Computed values

Cs₃KNa₂Bi₂ [P3m1] by r2SCAN+rVV10 shifted to the HSE06 gap → RI at 589 nm (polarization ⊥ c) 3.12, c-axis refractive index at 589 nm 3.40
Y₆Sb₅Te [C2/m] by r2SCAN+rVV10 → interband part of Im ε(ω) at a photon energy of 3 eV 10, interband part of Im ε(ω) at a photon energy of 5 eV 11
NbMo₁₄Al [Cmmm] by r2SCAN meta-GGA → interband part of Im ε(ω) at a photon energy of 3 eV 27, interband part of Im ε(ω) at a photon energy of 5 eV 17
BaIrO₄ [P1̄] by r2SCAN meta-GGA → mean Ba Bader volume 24.8 Å3, mean Ir Bader volume 11.2 Å3, mean O Bader volume 15.0 Å3
orthorhombic chromium monoboride by r2SCAN meta-GGA → magnetic moment per atom 0.00 μB per atom
Rb₃TlPu₃Se₈ [R3̄m] by r2SCAN+rVV10 → thallium site moment 0.03 μ_B, plutonium site moment 4.57 μ_B
Ba2ZnAs2 [Cmc21] by r2SCAN+rVV10 → hole effective mass along [100] 0.16 m_e, mh* along b 0.84 m_e, c-axis hole effective mass 1.0 m_e
Cs₂TlTeSe [P2₁/m] by r2SCAN+rVV10 → N(EF) with SOC 0.14 per eV per atom
Ca₂MnPd₅Cu₂ [P4/mbm] by r2SCAN meta-GGA → magnetic moment per atom 0.00 μB per atom
Co(SO₄)₂ [C2/m] by r2SCAN+U+rVV10 → average net Bader charge per Co atom 1.71 e, average net Bader charge per S atom 3.99 e, average net Bader charge per O atom -1.21 e
Ba2FeSe3 [Pnma] by r2SCAN+rVV10 → mean atomic volume 29.4 Å^3/atom
FeZnSb2 [P-3m1] by r2SCAN meta-GGA → calculated Eg 0.00 eV
Th₂Ta₂O₉ [C222₁] by r2SCAN meta-GGA → mean atomic volume 12.9 Å^3/atom; vs lab value: volume = 12.79 Å³/atom (diffraction)
HfIr₃Ga₂ [P4/mmm] by r2SCAN meta-GGA → mean atomic volume 14.9 Å^3/atom
Hf₅Ge₃N [P6₃/mcm] by r2SCAN meta-GGA → ρλ figure of merit along the worst transport axis 34.4 ×10⁻¹⁶ Ω m²
K₂BeS₂ [Ibam] by r2SCAN meta-GGA → electron effective mass for density of states calculations 0.37 m_e, conduction-band effective DOS at 300 K 5.6e+18 cm^-3, energy separation between the two lowest conduction bands 0.75 eV, hole effective mass mp* 2.1 m_e, density of states effective mass of holes 2.8 m_e, effective valence band density of states (300 K) 1.2e+20 cm^-3